We ran HSE06 hybrid DFT on CaCu2SiO4 [I-42m] (remark: doubtful: it relaxed to a cell whose proportions differ from the given one's by over 8%) and found that its calculated band gap is 2.06 eV.
We ran HSE06 hybrid DFT on Ag2PtF6 [#148] (+1.5% shear strain between [1-100] and [0001]) (remark: doubtful: it relaxed to a cell whose proportions differ from the given one's by over 8%) and found that its calculated band gap is 4.37 eV.
When half-Heusler ScPtSb [#216] (-3% biaxial strain in the (110) plane) is calculated with HSE06 hybrid DFT, the calculated band gap is 0.73 eV.
We ran MS1 on t-zirconia and found that its calculated band gap is 4.59 eV. Experimentally, it has a band gap of 5.8 eV (tetragonal).
When Ti2NbTe2 [I4/mmm] is calculated with vdW-DF2, the calculated band gap is 0.00 eV.
We ran HSE06 hybrid DFT on Ca3Mn2O5 [#71] and found that its calculated band gap is 0.00 eV.
When V4WRu [#65] (-2% biaxial strain in the (001) plane) is calculated with r2SCAN meta-GGA, the calculated band gap is 0.00 eV.
We ran DFT (PBEsol) on copper diphosphide (CuP2) [#14] and found that its calculated band gap is 0.71 eV. Experimentally, it has a band gap of 1.55 eV (optical absorption edge at room temperature).
When BaZnCdO3 [#44] is calculated with r2SCAN meta-GGA, the calculated band gap is 1.36 eV.
We ran r2SCAN+D3(BJ) on MgZn4Se2STe2 [#8] and found that its calculated band gap is 1.68 eV.
When Be2SeS [#65] is calculated with r2SCAN meta-GGA, the calculated band gap is 3.51 eV.
When OsAsSb [#31] is calculated with DFT-LDA, the calculated band gap is 0.52 eV.
We ran r2SCAN meta-GGA on InAl3P2Sb2 [#156] and found that its calculated band gap is 0.69 eV.
We ran HISS on Sn5Si3 [#38] and found that its calculated band gap is 0.50 eV.
We ran HISS on Eu2GaAl [R3m] and found that its calculated band gap is 0.00 eV.
When KBe2BO3F2 [#155] (-2.25% biaxial strain in the (10-10) plane) is calculated with MN12-SX, the calculated band gap is 7.85 eV. In the lab, unstrained KBe2BO3F2 (R32) shows an optical gap of 8.45 eV (UV absorption edge).
We ran DFT (PBEsol) on NaSbTe2 [#160] and found that its calculated band gap is 0.42 eV. Experiment gives NaSbTe2 (alloy, Fm-3m) a band gap of 0.47 eV.
We ran DFT-LDA on GaAl3As4 [#25] and found that its calculated band gap is 1.45 eV. As measured, Ga0.25Al0.75As (alloy, F-43m) has a band gap of 2.0 eV (300 K, indirect, Schottky barrier photoresponse).
We ran GW (G0W0 from HSE06) on zinc-blende AlAs [F-43m] (+1.5% biaxial strain in the (110) plane) and found that its calculated band gap is 2.23 eV. Experiment gives unstrained AlAs (F-43m) a band gap of 2.13 eV (indirect).
We ran HSE06 hybrid DFT on B19 VPt [Pmma] (+3% uniaxial strain along [001]) and found that its calculated band gap is 0.00 eV.
When LaNi2Sn [#166] is calculated with HSE06 hybrid DFT, the calculated band gap is 0.00 eV.
When Ge2BiSbTe5 [Cm] is calculated with optB88-vdW (remark: doubtful: the gap is so narrow that the bands may be crossed or inverted), the calculated band gap is 0.04 eV.
When Y2O2BrI [#99] (+6.75% shear strain between [110] and [001]) is calculated with N12-SX, the calculated band gap is 4.55 eV.
When Ge2N2O [#36] (-1% uniaxial strain along [010]) is calculated with HISS, the calculated band gap is 5.41 eV.
When Ta3NbN4 [P-6m2] is calculated with HSE06 hybrid DFT, the calculated band gap is 0.00 eV.
We ran HSE06 hybrid DFT on Li2LaBiSeS3 [Pm] and found that its calculated band gap is 2.25 eV.
When HgPbS [#156] is calculated with HSE06 hybrid DFT, the calculated band gap is 0.35 eV.
When Ca4AsP11 [P1] (+2% biaxial strain in the (100) plane) is calculated with DSH, the calculated band gap is 1.92 eV.
When scandium vanadate (ScVO4) [#13] is calculated with rev-vdW-DF2+U, the calculated band gap is 2.24 eV. As measured, ScVO4 (I41/amd) has an optical gap of 3.49 eV (77 K, lowest band of the luminescence excitation spectrum).
When SrGaTaS5 [#15] is calculated with HSE06 hybrid DFT, the calculated band gap is 0.86 eV.
We ran rSCAN on CsMg4Sb3 [#123] and found that its calculated band gap is 1.25 eV.
We ran DFT (PBEsol) on WAu [Cmme] (on the lattice of NbAu) and found that its calculated band gap is 0.00 eV.